According to r2SCAN, Na3VB6O13 (space group P212121, no. 19) has a volume of 11 Å³ per atom. In the lab, it shows a volume of 10.77 Å³/atom (273 K, diffraction).

At the vdW-DF2 level, o-Ni4B3 shows a volume of 9 Å³ per atom. Experimentally, Ni4B3 (Pnma) has a volume of 8.36 Å³/atom (diffraction).

At the HSEsol level, tetragonal BiOBr (space group P4/nmm, no. 129) shows a volume of 21 Å³ per atom. As measured, it has a volume of 20.64 Å³/atom (diffraction).

At the r2SCAN0 level, LaNiO2 (space group P4/mmm) shows a volume of 13 Å³ per atom.

At the rVV10 level, ferroelectric NaNO2 shows a volume of 13 Å³ per atom. In experiments on it, the volume is 13.92 Å³/atom (diffraction).

At the r2SCAN level, CoTiO3 (space group R-3) shows a volume of 10 Å³ per atom. In the lab, it shows a volume of 10.27 Å³/atom (diffraction).

At the BLYP level, cubic spinel CdCr2O4 shows a volume of 12 Å³ per atom. As measured, it has a volume of 11.34 Å³/atom (diffraction).

According to r2SCAN, beta-Ge3N4 has a volume of 12 Å³ per atom.

At the PBE level, spinel-type K2Hg(CN)4 shows a volume of 25 Å³ per atom. As measured, it has a volume of 23.61 Å³/atom (diffraction).

According to r2SCAN-L, KAg2PS4 (space group I-42m, no. 121) has a volume of 23 Å³ per atom. Experiment gives KAg2PS4 (I-42m) a volume of 22.56 Å³/atom (diffraction).

According to PET-OMATPES (a learned potential that was trained on r2SCAN), at its own relaxed structure and not DFT's, beta-FeB (space group Pnma, no. 62) has a volume of 8 Å³ per atom. In the lab, it shows a volume of 8.23 Å³/atom (300 K, diffraction).

At the r2SCAN level, TlSe-type TlS shows a volume of 27 Å³ per atom. As measured, it has a volume of 25.76 Å³/atom (diffraction).